First-principles data

formula	space group	system	theory	remark	V/N [A^3/atom]	lab value
rhombohedral Ac1 H1 O1	R-3m	-	PBEsol	-	17	-
tetragonal Br1 C1 N1	I4mm	at 2 GPa	HSE06+D3	-	22	-
tetragonal Bi1 Cl1 Mg4 Se2	I4/mmm	-	MACE-MPA-0 (machine-learned potential)	-	23	-
triclinic C9H7P3	P-1	-	HSE06+D3	-	14	-
hexagonal Cs1 Se2 Yb1	P63/mmc	-	HSE06	-	31	volume = 30.84 Å³/atom (153 K, diffraction)
rhombohedral ordered Ga0.375Al0.625P0.875As0.125	R3m	-	PBEsol	-	21	-
orthorhombic Ca1 Li4 P2	Cmmm	-	rev-vdW-DF2	-	18	-
C10H6Cl2N2S2	P-1	at 2 GPa	PBEsol+D3(BJ)	-	10	C10H6Cl2N2S2 (P-1) at ambient pressure: volume = 12.72 Å³/atom (153 K, diffraction)
tetragonal B2 Ta3	P4/mbm	-4.5% biaxial strain in the (110) plane	r2SCAN	-	12	-
rhombohedral S	R-3	-2.25% biaxial strain in the (11-20) plane	PET-MAD-S 1.6+D3(BJ) (machine-learned potential)	-	23	unstrained S (R-3): volume = 23.56 Å³/atom (183 K, diffraction)
rhombohedral Au2 C1 Ta2	R-3m	-	vdW-DF-cx	-	15	-
AgCd2GaO4	Fmm2	-	PBEsol	-	15	-
tetragonal ordered Mg0.6Hg0.4S0.8Se0.2	I-4m2	-	PET-OMat-S (machine-learned potential)	-	25	-
hcp Cu	P63/mmc	-	r2SCAN	-	12	Cu (Fm-3m): volume = 11.81 Å³/atom (diffraction)
tetragonal Al1 Se4 Sr1 Tl1	P4/nbm	-	r2SCAN	-	30	-
TiAl7	Fm-3m	-	HSE06	-	16	-
Zr2VMnGe2	P-4m2	-	PBEsol	doubtful	16	-
langasite-type La3Ga5SnO14	-	-2% biaxial strain in the (0001) plane	PET-OMAD-S (machine-learned potential)	-	13	unstrained La3Ga5SnO14 (P321): volume = 13.19 Å³/atom (diffraction)
tetragonal Pd2 Pt1 Yb1	P4/mmm	-0.8% biaxial strain in the (001) plane	r2SCAN	doubtful	17	-
orthorhombic Cd2 La1 Pt1	Cmcm	-	r2SCAN	-	23	-
tetragonal B1 Fe2 Ni1	I-4	-	r2SCAN	-	10	-
orthorhombic Al2 Pt3 Rh3	Pmmm	-	r2SCAN	-	14	-
triclinic C18H4F4N4S4	P-1	at 1.5 GPa	PET-MAD-S 1.6+D3(BJ) (machine-learned potential)	-	11	C18H4F4N4S4 (P-1) at ambient pressure: volume = 12.15 Å³/atom (93 K, diffraction)
orthorhombic ordered PdGe1.5Si0.5	Aem2	-	r2SCAN	-	17	-
monoclinic Cl2 O1 S1	P21/c	at 4 GPa	HSE06+D3	-	19	-
orthorhombic Ag1 O6 Pd1 Pt2	Cmmm	-	AM05	-	12	-
monoclinic C6H3Cl3	C2/c	at 2 GPa	r²SCAN+D3(BJ)	-	13	-
rhombohedral ordered Cd0.2Zn0.8S0.4Se0.6	R3m	-1.2% biaxial strain in the (0001) plane	HSE06	-	23	-
trigonal Au2 Co2 In3 Sb3	P3m1	-	PBEsol	-	21	-
CaScS2	R-3m	-	PET-OMAD-S (machine-learned potential)	-	19	-
orthorhombic As2 In3 Sb1	Immm	+1% biaxial strain in the (001) plane	HISS	-	25	-
cubic O8 Si1 Sn6	F-43m	-	HSE06	-	19	O8 Si1 Sn6 (P63mc): volume = 18.77 Å³/atom (diffraction)